Computed values

compound  symmetry  system  method  atomic volume [Å3/atom]  observed
Cd2In2O5  R3m  -  GGA-PBEsol  15  -
BaRh2Cd  R-3m, #166  -  rMS-RPBEl  26  -
Cd2Hg4STe5  P3m1, #156  under uniaxial strain of +1.5% in the [1-100] direction  SOGGA  33  -
ordered Mg0.75Zn0.25S  R-3m, #166  -  optB86b-vdW  17  -
Au3NbSe4  P-43m  -  GGA-PBEsol  27  -
Ga5PAs3Sb  Imm2, #44  -  PET-MAD-S 1.6+D3(BJ) (machine-learned potential)  23  -
tetrarooseveltite (BiAsO4)  -  -  SevenNet-l3i5 (machine-learned potential)  13  volume 12.58 Å³/atom (diffraction)
half-Heusler LiZnSb  -  -  PET-MAD-S 1.6 (machine-learned potential)  21  -
As2Te2Se  P21/m, #11  -  MS1  29  -
BaLaAgO4  I4mm  -  r²SCAN  16  -
Co3CuAl2  P4mm, #99  -  MACE-MPA-0 (machine-learned potential)  12  -
Na2LiInBrCl5  P1, #1  -  r²SCAN  26  -
WMo2VC4  Pmm2, #25  -  SevenNet-l3i5 (machine-learned potential)  10  -
Pb2BO3Br  P321  -  GGA-PBEsol  20  -
β-MgAgSb  -  -  PET-OMat-S (machine-learned potential)  23  MgAgSb (I-4c2): volume 22.27 Å³/atom (diffraction)
Zr3CuAl3Sn2  P-62m, #189  -  PET-MAD-S 1.6 (machine-learned potential)  19  -